Calculated properties

CdZn2Te3 (space group P3m1) by PBE0@PBE => computed energy band gap 2.6 eV
BaRhAgAs<sub>2</sub> (space group I-4m2) by PBE => computed energy band gap 0.0 eV
AlBN2 (space group R3m) by PBEsol => computed energy band gap 3.0 eV
TiO2 (space group P42/nmc) by PBE0 => computed energy band gap 4.7 eV; vs observed: TiO2 (phase not stated): band gap 3.2 eV
MgCdZnO<sub>3</sub> (space group P3m1), (11-20) surface, d<sub>slab</sub> = 8.4 Å by PBE => computed energy band gap 1.2 eV
hcp Ag (space group P6<sub>3</sub>/mmc), (0001) surface, d<sub>slab</sub> = 14.5 Å by rSCAN => computed energy band gap 0.0 eV; vs observed: bulk Ag (Fm-3m): band gap 0 eV (a metal, no gap)
GeSi3 (space group P21/m), (010) surface, 3.9 Å film, hydrogen-capped by RPBE => computed energy band gap 2.9 eV
Ba<sub>2</sub>ZrTiO<sub>6</sub> (space group Fm-3m) by PBEsol => computed energy band gap 2.4 eV; vs observed: Ba2ZrTiO6 (alloy, Pm-3m): band gap 3.3 eV (diffuse reflectance)